DFT results

compound & space group & measured & functional & density of states within about 0.2 eV of the Fermi energy [states/eV per atom] & avg. Fermi velocity vF [10⁵ m/s] & spin polarization near EF [%] & maximum site-projected spin moment [μ_B] \\
\hline
Co & Im-3m, cubic & Co (Im-3m): ordered moment = 1.7 μB (film, for Co) & DFT-PBE & 1.426 & 3.345 & -79.46 & 1.774 \\